Crystal & Space group & Case & experiment & Theory & Remark & Result \\
\hline
Pb2SnTiO6 & R3m & - & - & GW (G0W0@PBE) & - & calculated minimum direct energy gap 3.783 eV \\
HfMoO5 & I4mm & - & - & DFT (PBEsol) & - & ΔE$_{f}$ -2.5 eV/atom \\
TaSi$_{5}$C$_{5}$Sn & P3 & -3% axial strain in the [11$\bar{2}$0] direction & - & DFT (PBE) & - & c-axis lattice parameter 5.110 Å; density 5.635 g/cm3; average nearest-neighbour interatomic distance 1.985 Å; minimum first-shell distance around Ta 2.487 Å; first-shell Ta bond distance (max.) 2.581 Å; ⟨ε$_{⊥}$⟩ 0.919 % \\
FeNiP2I2 & Pm & at 6 GPa & - & r2SCAN+rVV10 & - & density of states N(E) averaged over approximately E$_{F}$ ± 0.2 eV 0.472 states/eV per atom \\
Sc$_{2}$O$_{2}$Se & I4/mmm & 5 GPa & - & rev-vdW-DF2 & - & V/N 14 Å³ per atom \\
B2 IrAl & - & -2% axial strain in the [111] direction & - & DFT-LDA & - & V/N 13 Å³ per atom \\
fluorite-type stannic oxide & - & - & - & DFT (PBE) & - & density of states N(E) averaged over approximately E$_{F}$ ± 0.2 eV 0.028 states/eV per atom \\
MgZnHf2O6 & R3 & -2.4% biaxial strain in the (0001) plane & - & HSE06@PBE & - & calculated E$_{g}$ 6.7 eV \\
InAgO & Cmme & - & - & SevenNet-l3i5 (machine-learned potential) & doubtful: it relaxed to a cell whose proportions differ from the given one's by over 8% & K$_{0}$ 48 GPa \\
orthorhombic TiPd martensite & - & +1.5% axial strain in the [010] direction & - & DFT (PBE) & - & first-shell Pd bond distance (max.) 2.934 Å; ⟨ε$_{⊥}$⟩ -0.406 % \\
bismuth phosphide & R3m & - & - & HSE06 hybrid DFT & - & calculated E$_{g}$ 0.2 eV \\
A-type Lu2O3 & P-3m1 & -1.5% biaxial strain in the (0001) plane & unstrained Lu2O3 (Ia-3): highest zone-centre phonon = 612 cm⁻¹ (Raman) & DFT (PBEsol) & without LO-TO splitting & highest optical phonon frequency at Γ 553 cm^-1 \\
ZrVN$_{2}$ & P4/mmm & - & - & LAK & not the ground state & net magnetization 0.5 μB/atom \\
Pb$_{2}$MgSe$_{2}$Te & P$\bar{3}$m1 & - & - & vdW-DF-C09 & - & V/N 28 Å³ per atom \\
lisitsynite (KBSi$_{2}$O$_{6}$) & - & -1.5% axial strain in the [001] direction & unstrained KBSi2O6 (P212121): volume = 12.23 Å³/atom (diffraction) & r2SCAN meta-GGA & - & V/N 12 Å³ per atom \\
layered lithium niobite & - & (11$\bar{2}$0)-plane biaxial strain: +2%, cell clamped out of plane & - & PET-MAD-S 1.6 (machine-learned potential) & - & E$_{strained}$ − E$_{unstrained}$ 7.387 meV atom⁻¹; half-trace of the in-plane stress tensor (compression negative) 5.910 GPa \\
NiZnTi$_{2}$O$_{6}$ & R3 & - & - & DFT (PBEsol) & - & V/N 10 Å³ per atom \\
ordered Cd$_{0.5}$Zn$_{0.5}$Se & P$\bar{4}$m2 & - & - & PET-MAD-S 1.6 (machine-learned potential) & - & single-crystal elastic constant C44 29.21 GPa; ν$_{H}$ 0.325; longitudinal wave speed c$_{L}$ in a polycrystal 3.895 km s⁻¹; transverse acoustic velocity v$_{T}$ in polycrystalline form 1.983 km s⁻¹; θ$_{D}$^el 224.4 K \\
Ti$_{6}$NiZn & Pm$\bar{3}$ & - & - & PET-OMat-S (machine-learned potential) & - & shear modulus (VRH average) 49.48 GPa; E$_{VRH}$ 129.4 GPa; single-crystal elastic constant C11 210.7 GPa; single-crystal elastic constant C12 62.83 GPa; single-crystal elastic constant C44 37.61 GPa \\
Sn$_{2}$Si$_{4}$C$_{5}$Ge & P3m1 & (10$\bar{1}$0)-plane biaxial strain: +2.4% & - & SevenNet-0 (machine-learned potential) & - & E$_{strained}$ − E$_{unstrained}$ 12.63 meV atom⁻¹; half-trace of the in-plane stress tensor (compression negative) 5.944 GPa \\
TaPt$_{3}$ & Pmmn & (001)-plane biaxial strain: -1% & - & PET-OMat-S (machine-learned potential) & - & E$_{strained}$ − E$_{unstrained}$ 4.152 meV atom⁻¹; half-trace of the in-plane stress tensor (compression negative) -4.292 GPa \\
Hf3Nb3C4 & P3m1 & at 7.5 GPa & - & r2SCAN meta-GGA & - & a-axis length 3.188 Å; c-axis lattice parameter 15.56 Å; density 10.45 g/cm3; average nearest-neighbour interatomic distance 2.185 Å; minimum first-shell distance around C 2.132 Å; first-shell C bond distance (max.) 2.311 Å \\
Na2TiWO6 & P4/mmm & - & - & DFT (PBEsol) & - & ΔE$_{f}$ -2.4 eV/atom \\
ScY & P$\bar{6}$m2 & - & - & DFT-LDA & - & density 4.255 g/cm3; average nearest-neighbour interatomic distance 3.266 Å; a-axis length 3.399 Å; c-axis lattice parameter 5.220 Å; mean Sc-site bond distance (CN = 12) 3.333 Å \\